Au₆Cu₂Zn [Fmmm] by DFT-PBEsol → average volume per atom 15.4 Å³/atom
V₂Au₃Zn [P4/mmm] by PET-OMat-S (machine-learned potential) → average volume per atom 16.0 Å³/atom
Sc₂Hg₃Sb₄ [P4̄3m], +1.2% uniaxial strain along [110] by DFT (r2SCAN) → average volume per atom 32.0 Å³/atom
UPtSb [P6₃/mmc] by MACE-MPA-0 (machine-learned potential) → average volume per atom 20.9 Å³/atom
CuZnGa₂ [Cmcm], -3% biaxial strain in the (010) plane by hybrid DFT (HSE06) → average volume per atom 15.3 Å³/atom
WFeNi₆ [P4/mmm], at 7.5 GPa by PET-OMat-S (machine-learned potential) → average volume per atom 11.1 Å³/atom
tetragonal rutile SnO₂, -1.5% biaxial strain in the (100) plane by hybrid DFT (HSE06) → average volume per atom 11.9 Å³/atom; vs measured: unstrained SnO2 (P42/mnm): volume 11.92 Å³/atom (diffraction)
Y3Co7Pt2 [R-3m] by DFT-PBEsol → average volume per atom 14.8 Å³/atom
Na₂Zn₂BiAs [P4̄m2] by optB88-vdW → average volume per atom 23.9 Å³/atom
Cd2Al3 [P-3m1] by r2SCAN+D3(BJ)+SOC → average volume per atom 20.8 Å³/atom
CoRuAgCu [Pmm2] by DFT (r2SCAN) → average volume per atom 13.6 Å³/atom
Cd₃Be₂Se₄Te [R3m] by BEEF-vdW → average volume per atom 26.3 Å³/atom
ordered Al₀.₅In₀.₅N [P3m1] by LAK → average volume per atom 13.3 Å³/atom
HfSb [P2₁3] by rev-vdW-DF2 → average volume per atom 22.0 Å³/atom
LiZrPdAl [P4̄3m] by rMS-RPBEl → average volume per atom 16.2 Å³/atom
SbAlPAs [Pmm2] by DFT (r2SCAN) → average volume per atom 25.6 Å³/atom
Ni3Pd [I4/mmm], spins ferromagnetic by DFT-PBEsol → average volume per atom 11.5 Å³/atom
ZnBi2 [P-3m1] by vdW-DF2 → average volume per atom 34.0 Å³/atom
CaMn2Sb2 [P-3m1] by DFT-PBEsol (remark: not the ground state) → average volume per atom 22.9 Å³/atom
Mg₃CdN₂O [P4/mmm] by TM → average volume per atom 11.7 Å³/atom
Hf₅ZrAlAs₂ [Amm2] by DFT (r2SCAN) → average volume per atom 19.6 Å³/atom
alpha-CF4 [C2/c], at 8 GPa by DFT (LDA) → average volume per atom 8.8 Å³/atom; vs measured: CF4 (C2/c) at ambient pressure: volume 13.32 Å³/atom (diffraction)
MgIr₂O₆ [P4₂/mnm] by DFT (r2SCAN) → average volume per atom 10.6 Å³/atom
InAl₃PAs₃ [P3m1] by DFT-PBEsol → average volume per atom 23.5 Å³/atom